Calculated properties

MgYPd4Sn2 [R-3m], (11-20) surface, 9.2 Å film by r2SCAN meta-GGA -> workfunction 3.9 eV
Fr2NaRhF6 [Fm-3m, #225], oxygen incorporated on the fluorine sublattice, 1 in 18 by r2SCAN meta-GGA -> lattice constant a 8.867 Å, average distance from the impurity site to its closest neighbour 1.841 Å, change in cell volume per atom 0.092 %
FePt2Ni2 [R3m, #160] by EAM (force field) -> bulk modulus K 184 GPa
ordered TaW0.5Mo0.5Se4 [P3m1, #156], sulfur incorporated on the selenium sublattice (site 1 of 8), 1 in 24 by SevenNet-0 (machine-learned potential) (remark: doubtful: it includes the strain energy of another functional's geometry) -> substitution energy -0.4 eV
Ru7Ir3 [P-6m2], Fe substituting for Ru (site 4 of 4), 14.3% Fe by r2SCAN meta-GGA -> electronic density of states near the Fermi level (within about 0.4 eV) 0.918 states/eV per atom, spin polarisation in the vicinity of the Fermi level -5.10 %, total magnetization of the cell 2.677 Bohr magnetons, largest local spin magnetic moment μ_spin 3.013 Bohr magnetons
SnGe [Cm], P substituting for Ge (next to 2 Ge and 2 Sn), 1 in 18 by DFT-LDA -> electronic density of states near the Fermi level (within about 0.4 eV) 0.139 states/eV per atom
Ru6NiAl7 [R-3, #148], silicon incorporated on the aluminum sublattice (next to 1 Ni and 7 Ru), 1 in 14 by optB88-vdW (remark: doubtful: it includes the strain energy of another functional's geometry) -> substitution energy 0.0 eV
ordered In0.25Ga0.75Te0.75Se0.25 [P3m1, #156], sulfur incorporated on the selenium sublattice, 1 in 4 by DFT-LDA (remark: doubtful: it includes the strain energy of another functional's geometry) -> substitution energy -0.2 eV
Zr2CoNi [P2_1/m, #11], aluminum incorporated on the cobalt sublattice, 25% Al by HSE06 hybrid DFT -> electronic density of states near the Fermi level (within about 0.4 eV) 0.505 states/eV per atom
GdMnSb2O8 [P2, #3] by HSE06 hybrid DFT -> largest local spin magnetic moment μ_spin 6.908 Bohr magnetons
In2GaP3 [Pmn2_1, #31], neutral phosphorus-on-indium antisite defect (site 1 of 2), 24-atom cell, from the pure elements by DFT (PBEsol) -> defect formation energy 2.1 eV
IrAl3 [Cmcm, #63] by DFT-LDA (remark: doubtful: it includes the strain energy of another functional's geometry) -> ΔHf -0.6 eV per atom
KLaFe2O6 [P4/mmm, #123], neutral potassium-on-lanthanum antisite defect, 40-atom cell by MS1 -> electronic density of states near the Fermi level (within about 0.4 eV) 0.195 states/eV per atom, spin polarisation in the vicinity of the Fermi level -7.28 %, largest local spin magnetic moment μ_spin 3.189 Bohr magnetons
Pd4CuSn [C2/m, #12], (010) surface plane, 12.9 Å film by r2SCAN meta-GGA (remark: doubtful) -> electronic density of states near the Fermi level (within about 0.2 eV) 0.386 states/eV per atom
BaCuSn [P6_3/mmc, #194], gold incorporated on the copper sublattice, 1 in 8 by r2SCAN meta-GGA -> lattice constant a 4.529 Å, cell parameter along the c axis 10.29 Å, average distance from the dopant site to its 3 nearest neighbors 2.747 Å, change in cell volume per atom 0.814 %
Ti3TaW4 [Cmm2, #35], (100) surface plane, 7.9 Å film by DFT (PBEsol) -> specific surface energy 3.0 J/m²
scandium aluminate, (010)-oriented slab, about 8 Å thick (on the ordered crystal's own axes) by DFT (PBEsol) -> lattice constant a 5.155 Å, cell parameter along the b axis 7.438 Å, average nearest-neighbor distance ⟨dNN⟩ 1.825 Å, vertical height h between the lowest and highest atoms 6.601 Å
chalcopyrite-type silver iron sulfide by r2SCAN meta-GGA -> calculated maximum gap around the Fermi energy 0.768 eV, calculated energy separation between the highest filled and lowest empty states 0.768 eV; vs experimental value: AgFeS2 (I-42d): band gap = 0.88 eV (nanostructure, optical measurements on nanowire ensembles)
Hf2N2Se [P6_3/mmc, #194], phosphorus incorporated on the nitrogen sublattice, 1 in 16 by PBE0-1/3 -> calculated maximum gap around the Fermi energy 2.168 eV, calculated energy separation between the highest filled and lowest empty states 2.168 eV
Na2Cu2CrTe4 [C2/m, #12], (010) surface plane, 5.9 Å film by DFT (PBEsol) -> calculated band gap 0.0 eV
IGZO [R3m, #160], beryllium incorporated on the indium sublattice, 1 in 4 by TASK (remark: doubtful) -> total magnetization of the cell 0.888 Bohr magnetons, largest local spin magnetic moment μ_spin 0.125 Bohr magnetons
Ba2IrPdIn4 [Amm2], (110) surface, 9.8 Å film by rev-vdW-DF2 -> electronic density of states near the Fermi level (within about 0.2 eV) 0.614 states/eV per atom
Li9BiSb2 [Immm], (001) surface, 20.8 Å film by DFT-LDA -> E_vac − E_CBM 3.3 eV
MgY2Au [P4/mmm, #123] by HISS+SOC -> electronic density of states near the Fermi level (within about 0.2 eV) 0.528 states/eV per atom, average band velocity magnitude at EF 5.634 10⁵ m/s